{"formula": "KZr₂Ir₂Pt₂AlAs₂(0001) surface", "sg": "R-3m, #166", "xc": "r²SCAN", "WF [eV]": 1.00}
{"formula": "CsCuZrS₃", "sg": "Cmcm, #63", "xc": "HSE", "calculated min. direct gap [eV]": 1.52, "calculated Eg^SOC [eV]": 1.52, "experiment": "band gap 1.42 eV (diffuse reflectance)"}
{"formula": "Ba₆Cr₅VO₂₄", "sg": "P2₁/m, #11", "xc": "r2SCAN+U", "remark": "the magnetic order is undecided", "maximum local magnetic moment [Bohr magnetons]": 0.61, "magnetic polarization J [T]": 0.02, "energy change from FM to the most stable non-FM ordering [meV per magnetic atom]": 0.0}
{"formula": "strontium lutetium oxide", "sg": "Pnma, #62", "xc": "r²SCAN", "shear modulus G [GPa]": 78, "elastic modulus [GPa]": 196}